According to PW91, the (100) surface of Zr4TiC5 (C2/m) (4.7 Å film) has a density of states within about 0.2 eV of the Fermi level of 0.956 states/eV per atom.
According to revTPSS, a sheet of In3Al2GaSe6 (remark: doubtful: it includes the strain energy of another functional's geometry) has an energy of formation of -0.58 eV per atom.
At the PBE+D3 level, a neutral copper monovacancy in CuGaGe2O6 (R3, #146) (40 atoms per supercell, pure elements as reference) (remark: doubtful: it includes the strain energy of another functional's geometry) shows a defect formation energy of -1.26 eV.
At the PET-OMat-S (machine-learned potential) level, the (010) surface of Pt2GeSi (Pmc21) (18.3 Å film) shows a surface energy of 1.48 J/m².
At the DFT (PBE) level, boron at the carbon position in TiNbInC (P-6m2, #187) (substituted fraction x = 1/8) shows a density of states within about 0.4 eV of the Fermi level of 0.404 states/eV per atom.
According to DFT (PBEsol), a (11-20)-oriented surface of CuPt-ordered InGaP2 (R3m, #160) (thickness t = 6.0 Å) has an electron affinity of 4.86 eV.
According to DFT (PBEsol), a (100)-oriented surface of Hf4PtCd (C2/m, #12) (thickness t = 16.9 Å) has a work function of 4.16 eV.
According to DFT (PBE), arsenic at the phosphorus position in InGaPSb (P3m1, #156) ((0001) biaxial strain ε∥ = +2% (ordered-cell indexing), 1 of 9 sublattice sites) has a density of states within about 0.4 eV of the Fermi level of 0.162 states/eV per atom.
At the r2SCAN meta-GGA level, gallium at the silicon position (next to 1 Ge, 4 Si, 3 V and 2 W) in VW3Ge2Si6 (C2/m, #12) (substituted fraction x = 1/18) shows a density of states within about 0.4 eV of the Fermi level of 0.267 states/eV per atom.
According to DFT (PBE), Pr2Ni2I (P6_3/mmc, #194) has a lattice constant a of 4.156 Å, a lattice constant c of 17.14 Å, a density of 6.814 g/cm³, a mean distance to the nearest neighbour of 2.839 Å and a mean distance from Ni to its 3 nearest neighbours of 2.400 Å.
At the DFT (PBE) level, a (11-20) slab of WN (roughly 7 Å in thickness, outermost W sites occupied by Cr) shows a mean distance to the nearest neighbour of 2.098 Å, a height between the outermost atoms of 5.433 Å and a distance from a replaced site to the nearest atom of the rest of the film of 2.022 Å.
At the DFT-LDA level, the (11-20) surface of In3PAs2 (P3m1) (4.3 Å film) shows an electron affinity of 3.73 eV.
At the MACE-MPA-0 (machine-learned potential) level, a (110)-oriented surface of TaRu2Al (P4/mmm, #123) (thickness t = 8.8 Å) shows a surface energy of 2.25 J/m².
At the vdW-DF level, the (110) surface of LuReNiAl (F-43m) (6.7 Å film) shows a density of states within about 0.2 eV of the Fermi level of 0.955 states/eV per atom.
At the r2SCAN meta-GGA level, the (010) surface of GaAl3As4 (Cm) (6.0 Å film) shows an ionization potential of 5.66 eV.
According to DFT (PBEsol), a (001) slab of ZrSiO4 (roughly 8 Å in thickness, outermost O sites occupied by S) has a calculated smallest direct gap of 1.577 eV.
At the PET-OMAD-S (machine-learned potential) level, a (11-20)-oriented surface of Mg2ZnSTe2 (P3m1, #156) (thickness t = 6.5 Å) shows a surface energy of 0.25 J/m².
At the DFT (PBE) level, GeSi2C2Sn (P3m1, #156) shows a density of states within about 0.4 eV of the Fermi level of 0.125 states/eV per atom.
At the PET-OMAD-S (machine-learned potential) level, Zn6S5Se (P-4m2, #115) shows an energy of formation of -0.80 eV per atom.
According to EAM (force field), a (010)-oriented surface of Fe3CoPtNi (Amm2, #38) (thickness t = 7.4 Å) has a surface energy of 2.15 J/m².
At the SevenNet-0 (machine-learned potential) level, Al4BSb2As3 (Imm2) shows a longitudinal speed of sound in a polycrystal of 5.115 km/s, a transverse speed of sound in a polycrystal of 2.616 km/s and an elastic Debye temperature of 305.3 K.
At the r2SCAN meta-GGA level, a (100)-oriented surface of GeSc2SeTe3 (Imm2, #44) (thickness t = 8.7 Å) shows an electron affinity of 4.14 eV.
According to MS2, a two-dimensional (2D) nanosheet of VReSeS3 (remark: doubtful) has an ionization potential of 5.34 eV.
At the DFT (PBE) level, a (010)-oriented surface of TiSi (Cmmm, #65) (thickness t = 18.8 Å) shows a work function of 3.58 eV.
At the DFT (PBE) level, a (11-20)-oriented surface of GeSi3 (R3m, #160) (H-terminated 5.8 Å slab) shows an ionization potential of 4.81 eV.
According to DFT (PBEsol), C14 ScFe2 (P6_3/mmc, #194) has a density of states within about 0.4 eV of the Fermi level of 0.951 states/eV per atom, a spin polarisation near the Fermi level of 2.90 % and a largest spin moment on one atom of 1.477 μB.
At the DFT-LDA level, alpha-SnO (P4/nmm, #129) shows a volume of 16.7 Å³ per atom. Experimentally, it has a volume of 18.13 Å³/atom (296 K, diffraction).
At the DFT (PBEsol) level, a neutral tantalum monovacancy (site 2 of 2) in LaYTa2O8 (C2, #5) (24-atom simulation cell) shows a net spin moment of the cell of 1 μB and a largest spin moment on one atom of 0.340 μB.
According to DFT (PBE), the (110) surface of W2CoNi (Pmmm) (8.7 Å film) has a density of states within about 0.2 eV of the Fermi level of 1.072 states/eV per atom.
According to DFT (PBEsol), a (11-20)-oriented surface of InGaPAs (R3m, #160) (thickness t = 8.1 Å) has an ionization potential of 5.12 eV.
At the DFT (PBEsol) level, a neutral titanium monovacancy (next to 3 C and 3 N) in Ti3CN2 (P-3m1, #164) (24-atom simulation cell) shows a density of states within about 0.4 eV of the Fermi level of 0.251 states/eV per atom.
According to DFT-LDA, a (111)-oriented surface of vacancy-ordered double perovskite Cs2SnI6 (thickness t = 7.0 Å) has an electron affinity of 5.38 eV.